First-principles data

1. Ni2GeSi (Pmm2), -1% biaxial strain in the (001) plane: PET-OMat-S (machine-learned potential) average volume per atom 12.2 A^3/atom
2. GeBiSb3S7 (P3m1): DFT (LDA) average volume per atom 22.3 A^3/atom
3. Na2TaNbO6 (P4/mmm), -1.5% biaxial strain in the (001) plane: PET-OMat-S (machine-learned potential) average volume per atom 12.4 A^3/atom
4. NbTaO4 (I-4m2): DFT-PBE average volume per atom 12.0 A^3/atom
5. Mo4GaTe8 (F-43m), -1% biaxial strain in the (001) plane: PET-OMat-S (machine-learned potential) average volume per atom 25.1 A^3/atom
6. NaLiW2O4 (C2/m), +4.5% uniaxial strain along [010]: DFT-PBEsol average volume per atom 10.2 A^3/atom
7. Ni2AuAg (C2/m), spins alternating (100) planes: DFT-PBE average volume per atom 14.5 A^3/atom
8. TiPtCuAl3 (Amm2), at 1.5 GPa: EAM (force field) (remark: doubtful: it relaxed to a cell whose proportions differ from the given one's by over 8%) average volume per atom 15.1 A^3/atom
9. Sn3SiO8 (C2/m): PET-OMAD-S (machine-learned potential) average volume per atom 11.0 A^3/atom
10. In4AlP4As (Cm): DFT-PBE average volume per atom 25.8 A^3/atom
11. lead hafnate (Pnma): WC average volume per atom 13.8 A^3/atom; vs measured: PbHfO3 (Pbam): volume = 14.12 Å³/atom (diffraction)
12. SrPbZrTiO6 (F-43m): PET-OMat-S (machine-learned potential) average volume per atom 13.4 A^3/atom
13. TaGeC2 (P3m1), P3m1 order with 12% unlike pairs: MACE-MPA-0 (machine-learned potential) average volume per atom 13.1 A^3/atom
14. Sr2HfTiO6 (P4/mmm), -2% biaxial strain in the (001) plane: PET-OMAD-S (machine-learned potential) average volume per atom 12.4 A^3/atom
15. YGaSc2Al2N6 (C2): DFT-PBE average volume per atom 10.9 A^3/atom
16. MoWO6 (P4mm), +1.5% biaxial strain in the (001) plane: PET-MAD-S 1.6 (machine-learned potential) average volume per atom 14.3 A^3/atom
17. BaCoOSe (Cmcm): DFT-PBEsol average volume per atom 19.7 A^3/atom
18. Ga4PAs3 (Pm), at 0.5 GPa: DFT-PBEsol average volume per atom 21.8 A^3/atom
19. Sb4STe5 (Pm): PBE+D3(BJ) average volume per atom 30.3 A^3/atom
20. Sc3V3Bi2 (Amm2), at 1 GPa: DFT-PBE (remark: doubtful) average volume per atom 19.7 A^3/atom
21. Fe5Co4Pd (P4/mmm): EAM (force field) (remark: doubtful: it relaxed to a cell whose proportions differ from the given one's by over 8%) average volume per atom 11.7 A^3/atom
22. fcc aluminum: PBE+D3(BJ) average volume per atom 15.7 A^3/atom; vs measured: volume = 16.41 Å³/atom (diffraction)
23. ScIn2AlO6 (P-6m2): r²SCAN+rVV10 average volume per atom 11.8 A^3/atom
24. Sn2NF (Pmn21), -3% uniaxial strain along [100]: DFT (LDA) average volume per atom 17.2 A^3/atom
25. BST50 (P4/mmm): PET-OMat-S (machine-learned potential) average volume per atom 12.7 A^3/atom
26. GeSi2 (P3m1), -3% uniaxial strain along [0001]: DFT-PBE average volume per atom 21.1 A^3/atom
27. KTiSe2 (R3m): DFT-PBEsol average volume per atom 23.1 A^3/atom
28. NbVN2 (Ama2): DFT-PBEsol average volume per atom 9.4 A^3/atom
29. Cd2ZnTe3 (P3m1): DFT-PBE average volume per atom 34.0 A^3/atom
30. NiAs-type CrSb (P63/mmc): MACE-MPA-0 (machine-learned potential) average volume per atom 21.2 A^3/atom; vs measured: volume = 19.88 Å³/atom (diffraction)
31. Sr2ZrNbO6 (P4/mmm): DFT-PBEsol average volume per atom 13.6 A^3/atom
32. FeCo3PdNi3 (P-4m2): DFT-PBEsol average volume per atom 11.0 A^3/atom